Computed values

Crystal & Space group & System & Theory & Result & measured \\
\hline
MoWN₂ & P-3m1 & ε_[0001] = +3%, uniaxial & PBE & cell length a 2.832 Å; cell length c 5.911 Å; density 12.45 g cm⁻³; avg. NN distance r_NN 2.200 Å; shortest N–neighbor distance in the first coordination shell 2.197 Å; distance from N to its farthest first-shell neighbor 2.211 Å & - \\
Ni₇Hf₄Ge₆ & Im-3m & - & r2SCAN & cell length a 7.839 Å; density 10.76 g cm⁻³; avg. NN distance r_NN 2.516 Å; shortest Ge–neighbor distance in the first coordination shell 2.434 Å; distance from Ge to its farthest first-shell neighbor 2.476 Å & - \\
Cu₄PtPdCo₂ & P4mm & - & PBE & cell length a 2.683 Å; cell length c 14.13 Å; density 10.99 g cm⁻³; avg. NN distance r_NN 2.555 Å; shortest Pd–neighbor distance in the first coordination shell 2.613 Å; distance from Pd to its farthest first-shell neighbor 2.683 Å & - \\
MoHfTi₂C₄ & C2/m & ε_[010] = -2.4%, uniaxial & r2SCAN & cell length a 10.40 Å; lattice parameter b 3.047 Å; cell length c 5.429 Å; density 8.202 g cm⁻³; avg. NN distance r_NN 2.174 Å; shortest Hf–neighbor distance in the first coordination shell 2.232 Å & - \\
rock-salt NaF & Fm-3m & pressure: 2 GPa & r2SCAN & cell length a 4.529 Å; density 3.003 g cm⁻³; avg. NN distance r_NN 2.264 Å; shortest Na–neighbor distance in the first coordination shell 2.264 Å; distance from Na to its farthest first-shell neighbor 2.264 Å; change in cell volume -3.463 % & NaF (Fm-3m) at ambient pressure: a = 4.62 Å (298 K, x-ray diffraction), density 2.76 g/cm³ \\
Na₃SbAs₂Cl₂ & Fmm2 & - & PBEsol & cell length a 9.107 Å; lattice parameter b 11.98 Å; cell length c 6.920 Å; density 3.620 g cm⁻³; avg. NN distance r_NN 2.761 Å; shortest Na–neighbor distance in the first coordination shell 2.816 Å & - \\
AlGa₃N₄ & P3m1 & pressure: 5 GPa & PBEsol & cell length a 3.138 Å; cell length c 10.20 Å; density 5.580 g cm⁻³; avg. NN distance r_NN 1.909 Å; shortest Al–neighbor distance in the first coordination shell 1.881 Å; distance from Al to its farthest first-shell neighbor 1.899 Å & - \\
In₃Au₂Pd & Cmmm & - & r2SCAN & cell length a 9.517 Å; lattice parameter b 14.49 Å; cell length c 3.789 Å; density 10.74 g cm⁻³; avg. NN distance r_NN 2.758 Å; shortest In–neighbor distance in the first coordination shell 2.694 Å & - \\
RuTiSr₂O₆ & P4/mmm & - & LDA & cell length a 5.481 Å; cell length c 3.807 Å; density 6.101 g cm⁻³; avg. NN distance r_NN 2.073 Å & - \\
MoSSe & P-6m2 & pressure: 1 GPa & PBE+D3(BJ) & cell length a 3.199 Å; cell length c 12.24 Å; density 6.338 g cm⁻³; avg. NN distance r_NN 2.460 Å; shortest S–neighbor distance in the first coordination shell 2.410 Å; distance from S to its farthest first-shell neighbor 2.410 Å & - \\
Ga₂S₂Se & P-3m1 & pressure: 0.5 GPa & PBE+D3(BJ) & cell length a 3.679 Å; cell length c 9.539 Å; density 4.197 g cm⁻³; distance from Ga to its farthest first-shell neighbor 2.359 Å; change in cell volume -1.369 % & - \\
W₄Se₅Te₃ & P3m1 & - & PBE+D3(BJ) & cell length a 3.360 Å; cell length c 26.31 Å; density 9.764 g cm⁻³; avg. NN distance r_NN 2.588 Å & - \\
face-centered cubic Ag & - & - & PBE & cell length a 4.146 Å; density 10.06 g cm⁻³; avg. NN distance r_NN 2.931 Å & a = 4.09 Å (fcc, 300 K, derived from recommended density), density 10.5 g/cm³ (pure) \\
PdTiGe & P4/nmm & - & PBEsol & cell length a 3.740 Å; cell length c 6.661 Å; density 8.087 g cm⁻³; avg. NN distance r_NN 2.564 Å & - \\
AuInSeTe & R3m & +0.8% uniaxial strain along [0001] & PBE & cell length a 4.531 Å; cell length c 21.87 Å; density 6.643 g cm⁻³; avg. NN distance r_NN 2.716 Å; shortest Au–neighbor distance in the first coordination shell 2.646 Å; distance from Au to its farthest first-shell neighbor 2.646 Å & - \\
MoWS₄ & P-6m2 & - & PBE+D3(BJ) & cell length a 3.152 Å; cell length c 12.12 Å; density 6.501 g cm⁻³; avg. NN distance r_NN 2.404 Å & - \\
Pb₂TiBeCa & P4/nmm & - & PBE & cell length a 4.494 Å; cell length c 11.74 Å; density 7.164 g cm⁻³; avg. NN distance r_NN 2.789 Å & - \\
wurtzite InSb & P6₃mc & ε_[1-100] = +1.6%, uniaxial & PBE & cell length a 4.730 Å; cell length c 7.681 Å; density 5.338 g cm⁻³; avg. NN distance r_NN 2.876 Å; shortest Sb–neighbor distance in the first coordination shell 2.876 Å; distance from Sb to its farthest first-shell neighbor 2.889 Å & InSb (P63mc): a = 4.571, c = 7.522 Å (nanostructure, X-ray diffraction); unstrained InSb (F-43m): density 5.77 g/cm³ (300 K) \\
HfTi₂CN₂ & Imm2 & ε_[100] = -1%, uniaxial & PBEsol & cell length a 3.049 Å; lattice parameter b 4.340 Å; cell length c 9.276 Å; density 8.502 g cm⁻³; avg. NN distance r_NN 2.129 Å; shortest Hf–neighbor distance in the first coordination shell 2.170 Å & - \\
ZrHfSc₄O₁₀ & Amm2 & -0.5% biaxial strain parallel to (001) & PBEsol & cell length a 10.41 Å; lattice parameter b 3.901 Å; cell length c 10.44 Å; density 4.776 g cm⁻³; avg. NN distance r_NN 2.033 Å; shortest Sc–neighbor distance in the first coordination shell 2.013 Å & - \\
NiFeSi₂ & P2₁ & -4.5% biaxial strain parallel to (001) & PBE & cell length a 4.254 Å; lattice parameter b 4.274 Å; cell length c 4.663 Å; density 6.689 g cm⁻³; avg. NN distance r_NN 2.254 Å; shortest Fe–neighbor distance in the first coordination shell 2.239 Å & - \\
TiZrHf₂O₈ & Pmm2 & - & PBE & cell length a 3.554 Å; lattice parameter b 3.557 Å; cell length c 10.48 Å; density 7.818 g cm⁻³; avg. NN distance r_NN 2.028 Å; shortest Ti–neighbor distance in the first coordination shell 1.988 Å & - \\
In₂NAs & R3m & - & r2SCAN & cell length a 3.898 Å; cell length c 39.19 Å; density 6.153 g cm⁻³; avg. NN distance r_NN 2.324 Å; shortest In–neighbor distance in the first coordination shell 2.159 Å; distance from In to its farthest first-shell neighbor 2.593 Å & - \\
Ga₂SeS & P-6m2 & -2.4% biaxial strain parallel to (0001) & r2SCAN+rVV10 & cell length a 3.579 Å; cell length c 16.04 Å; density 4.676 g cm⁻³; avg. NN distance r_NN 2.370 Å; shortest Ga–neighbor distance in the first coordination shell 2.329 Å; distance from Ga to its farthest first-shell neighbor 2.436 Å & - \\